According to rVV10, MoO3-II in P21/m has a wavenumber of the lowest-lying optical phonon at the Brillouin zone centre (negative if imaginary) of 92.02 1/cm.
According to PBE, InGaSb2 in Cm has a formation enthalpy of 0.01 eV per atom.
According to PBE, CsPbI3 in P4/mbm has a harmonic average of the effective mass of holes over crystal directions of 0.237 m_e.
According to PET-OMAD-S (machine-learned potential), Cd3HgZn2Te6 in Cm (remark: without LO-TO splitting) has a highest Γ-point phonon frequency of 176 1/cm.
At the r²SCAN level, Al2 N1 P1 in Pmn21, no. 31 shows a calculated VBM–CBM gap of 0.69 eV.
According to PBE, Co1 Fe3 Ni8 in Pmmm, no. 47 has a mean density of states in a window of roughly ±0.4 eV centred on EF of 0.786 states/eV per atom, a spin polarisation near the Fermi level of -53.76 % and a largest atomic spin magnetic moment of 2.810 μB.
According to PBEsol, tetragonal PbTiO3 has a static dielectric constant of 78.6. When it is measured, the static permittivity is 200 (perovskite, approximate value).
According to PET-OMat-S (machine-learned potential), MnFe2Ni3 in C2/m has a GH of 70.03 GPa, a modulus of elasticity (Hill average) of 176.5 GPa, a Poisson's ratio (Hill) of 0.260, a longitudinal wave velocity of the polycrystalline aggregate of 5.100 km s⁻¹, a vt (polycrystal) of 2.905 km s⁻¹ and a Debye temperature ΘD from the average sound velocity of 426.8 K.
According to PBE, MgTiO3 in C2/m (+3% biaxial strain in the (001) plane) has a harmonic average of the effective mass of holes over crystal directions of 3.126 m_e, a strain energy of 10.73 meV atom⁻¹ and an average in-plane stress (tensile positive) of 5.665 GPa.
At the PBE level, a free-standing 2D crystal of I4 Nb1 S2 Se2 Ta1 (+0.75% uniaxial strain in its plane, at right angles to a shortest lattice vector) shows an ionization potential of 5.03 eV.
At the PBE level, rhombohedral LaFeO3 in R-3c (at 2 GPa) shows a harmonic average of the effective mass of holes over crystal directions of 0.617 m_e and a largest atomic spin magnetic moment of 3.893 μB. In the lab, LaFeO3 (orthorhombic perovskite, Pnma) at ambient pressure shows an ordered moment of 4.6 μB (for Fe).
According to PBEsol, N3 P1 Sn1 in Amm2, no. 38 has a crystallographic density Dx of 4.626 g/cm^3, a mean nearest-neighbour (NN) spacing of 1.724 angstrom, a lattice parameter along the a axis of 3.002 angstrom, a b lattice parameter of 5.478 angstrom, a lattice parameter c of 8.369 angstrom and a mean distance d_avg of the 5 nearest atoms from the Sn site of 2.072 angstrom.
According to PET-MAD-S 1.6 (machine-learned potential), Cd3ZnS3Se in Pm (+2.25% uniaxial strain along [010]) has a strain energy of 2.026 meV atom⁻¹ and a uniaxial stress (tension positive) of 1.169 GPa.
According to PBEsol, a sheet of Sc6SSe4Te4 has a calculated VBM–CBM gap of 0.22 eV.
According to HSE06@PBE, Br1 Cs1 F1 in I4/mmm, no. 139 (+1.5% biaxial strain in the (001) plane, other dimensions held) has a calculated VBM–CBM gap of 3.86 eV.
At the PBE level, Fe1 Pt1 in Pm-3m, no. 221 (remark: not the ground state) shows a formation enthalpy of -0.05 eV per atom. In the lab, Fe1 Pt1 (P4/mmm) shows a formation enthalpy of -46 kJ/mol (high-temperature direct synthesis calorimetry).